First-principles data

compound	space group	system	functional	remark	result	observed
SnGe2SeTe2	P3m1	neutral Te-on-Ge antisite (next to 6 Te), 24-atom cell, from the pure elements	r²SCAN	doubtful: it includes the strain energy of another functional's geometry	formation energy 1.45 eV	-
Sb2SeTe2(010) slab	Pm, no. 6	6.3 Å thick film	GGA-PBE	-	specific surface energy 0.34 J/m2	-
WMoIn2As2	C2/m	(100) surface, 4.7 Å film	GGA-PBEsol	-	workfunction 4.18 eV	-
RuSn2	I4/mcm	-	GGA-PBEsol	-	a 6.347 Å; unit-cell edge length c 5.706 Å	a = 6.389, c = 5.693 Å (diffraction)
BiSbSeTe2	C2/m, no. 12	nanosheet, 2 monolayers	LDA	-	calculated direct band gap 0.458 eV	-
NiSn(110) slab	Pnma, no. 62	9.6 Å thick film	GGA-PBEsol	-	specific surface energy 1.46 J/m2	-
MnCrFe8B4Si2	I4/m	-	PET-OMat-S (machine-learned potential)	-	GH 116.4 GPa; Young's modulus (Voigt–Reuss–Hill average) 290.5 GPa; maximum zone-centre vibrational frequency of the computational cell 591.8 1/cm; E_mix (ref. MnFe4B2Si and CrFe4B2Si, both I4/mcm) 0.834 meV/atom; Poisson's ratio (Voigt–Reuss–Hill average) 0.248; longitudinal wave velocity of the polycrystalline aggregate 7.075 km s⁻¹	-
HfNiSi	F-43m	-	PET-OMat-S (machine-learned potential)	-	atomic volume 16.0 A^3/atom	-
ordered Si1.5Ge0.5C(110) slab	C222_1, no. 20	13.6 Å thick film	GGA-PBE	-	electron affinity (EA) 4.01 eV	-
Ga2InP2As(010) slab	Imm2, no. 44	6.0 Å thick film	r²SCAN	-	calculated Eg 0.25 eV	-
FeMoSi2(100) slab	P2_1, no. 4	9.3 Å thick film	GGA-PBEsol	-	density of states within about 0.2 eV of the Fermi energy 0.843 states/eV per atom; spin polarization around the Fermi energy 0.17 %; largest local magnetic moment (spin contribution) 1.494 Bohr magnetons	-
Sr2BN2Br	R-3m, no. 166	neutral strontium vacancy, 24-atom host supercell	LDA	-	total spin moment per cell 2 Bohr magnetons; largest local magnetic moment (spin contribution) 0.202 Bohr magnetons	-